Calculated properties

NiSnO3 (nickel stannate) [R-3, no. 148], uniaxial [11-20] strain of -2.25%
functional: HSE06 hybrid DFT
lowest q = 0 optical phonon frequency ν_opt (minus sign if imaginary): 149.8 cm⁻¹

KO [P63/mmc]
functional: RPA@r²SCAN
ΔE_f: -1.20 eV atom⁻¹
expt.: K2O2 (Cmce): formation enthalpy = -494.1 kJ/mol (298.15 K)

Fe2Ni3Cu [P4/mmm, no. 123]
functional: r2SCAN meta-GGA
polycrystalline transverse sound velocity: 2.974 km/s
Debye temperature Θ_D from the average sound velocity: 444.7 K

AuSH [P-1]
functional: SCAN+rVV10
volume per atom: 19.0 A^3/atom

Cs3SO4F [P-43m, no. 215]
functional: mBJ
electron effective mass: 0.99 m₀

AlB4N3P2 [R3m, no. 160], (0001) in-plane biaxial strain of -2%
functional: r²SCANh
computed electronic band gap: 0.81 eV

Sn2Te5 [C2/m, no. 12]
functional: HSE06 hybrid DFT
remark: doubtful: it includes the strain energy of another functional's geometry
ΔE_f: -0.09 eV atom⁻¹

Al2NP [P3m1]
functional: HSE06 hybrid DFT
computed electronic band gap: 0.33 eV

Mg4PdAu3Al2 [C2]
functional: EAM (force field)
remark: doubtful: it relaxed to a cell whose proportions differ from the given one's by over 8%
volume per atom: 20.1 A^3/atom

Mg3HgTe4 [P-43m, no. 215], pressurized to 4 GPa
functional: DFT (PBEsol)
remark: without LO-TO splitting
ω_max(Γ): 296 cm⁻¹

PNbO4 [I41/a, no. 88]
functional: r2SCAN meta-GGA
density: 5.375 g cm⁻³
mean NN distance: 1.660 Å
unit cell dimension a: 4.766 Å
unit cell dimension c: 10.22 Å
average distance from the P site to its 8 nearest neighbors: 2.158 Å

Mg2Pb3 [R-3m], +2.4% shear strain between [0001] and [11-20]
functional: DFT (PBEsol)
mean density of states in a window of roughly ±0.2 eV centred on E_F: 0.496 states/eV per atom
strain energy per atom: -0.174 meV atom⁻¹
τ_shear: -0.016 GPa

LaFe2SbAs [Cmcm, no. 63]
functional: PET-OMat-S (machine-learned potential)
volume per atom: 18.9 A^3/atom

full-Heusler HfPd2Sn
functional: SevenNet-l3i5 (machine-learned potential)
ΔE_f: -0.72 eV atom⁻¹

L21 Ni2MgSb
functional: SCAN
mean density of states in a window of roughly ±0.2 eV centred on E_F: 0.394 states/eV per atom
average band velocity magnitude at E_F: 6.606 10⁵ m/s

MgMnPt4Au2N2 [I4/mmm, no. 139]
functional: r2SCAN meta-GGA
remark: not the ground state
volume per atom: 14.2 A^3/atom

MgZr3 [P63/mmc]
functional: DFT-LDA
remark: doubtful: the average over energy may be far from the value at the Fermi level itself, and can even change the other way
mean density of states in a window of roughly ±0.2 eV centred on E_F: 1.163 states/eV per atom

MgYSn2 [P4/mmm, no. 123]
functional: HSE06 hybrid DFT
remark: without LO-TO splitting
ω_max(Γ): 208 cm⁻¹

KCuH2 [C2/m, no. 12]
functional: DFT (PBEsol)
d_min(H–first shell): 1.696 Å
distance from H to its farthest first-shell neighbor: 1.698 Å

FeIr3 [P4/mmm, no. 123]
functional: vdW-DF-C09
net spin moment: 0.00 μ_B/atom

HfSi2S6 [P-31m, no. 162]
functional: r²SCAN+rVV10
harmonic average of the effective mass of holes over crystal directions: 0.762 m₀
enthalpy of mixing ΔH_mix from the P-3m1 end members SiS2 and HfS2: 94.77 meV atom⁻¹

LaPd4Cu [Cmmm]
functional: PET-OMat-S (machine-learned potential)
lowest q = 0 optical phonon frequency ν_opt (minus sign if imaginary): 43.18 cm⁻¹

LaYTl2TeS3 [Pm, no. 6]
functional: PET-MAD-S 1.6 (machine-learned potential)
polycrystalline transverse sound velocity: 1.708 km/s
Debye temperature Θ_D from the average sound velocity: 181.2 K

CdZn3S4 [P-4m2], on the lattice of CdZn3Se4
functional: DFT (PBEsol)
computed electronic band gap: 1.18 eV
expt.: Cd0.25Zn0.75S (alloy, P63mc): band gap = 3.2 eV (film, optical absorption)

CaZn3SSe3 [P3m1, no. 156]
functional: PET-MAD-S 1.6 (machine-learned potential)
remark: without LO-TO splitting
ω_max(Γ): 320 cm⁻¹

Pt3Cu2 [R-3m], at 4 GPa
functional: DFT (PBEsol)
mean density of states in a window of roughly ±0.2 eV centred on E_F: 0.818 states/eV per atom

Co2NiAl3 [P4/mmm], on the lattice of Co2PtAl3
functional: r2SCAN meta-GGA
lowest q = 0 optical phonon frequency ν_opt (minus sign if imaginary): 130.8 cm⁻¹

Ba2Nb2Se2OF2 [I4/mmm, no. 139]
functional: PBEsol+DMFT
highest long-lived on-site d-electron moment in the paramagnetic (PM) phase: 0.573 Bohr magnetons
maximum instantaneous local moment of a d shell: 1.705 Bohr magnetons
quasiparticle mass enhancement factor m*/m_b: 1.576

LiCuSc2Te4 [I-42m, no. 121]
functional: HSE12
remark: doubtful
harmonic average of the effective mass of holes over crystal directions: 1.335 m₀

ScPtCu [I4mm, no. 107]
functional: DFT (PBEsol)
ΔE_f: -0.72 eV atom⁻¹

rhombohedral lanthanum ferrite [R-3c, no. 167]
functional: SevenNet-0 (machine-learned potential)
volume per atom: 12.5 A^3/atom
expt.: LaFeO3 (Pnma): volume = 12.11 Å³/atom (diffraction)

Ti2N (dititanium nitride) [Pnnm, no. 58], using the Zr2N cell parameters
functional: DFT-LDA
mean density of states in a window of roughly ±0.2 eV centred on E_F: 0.665 states/eV per atom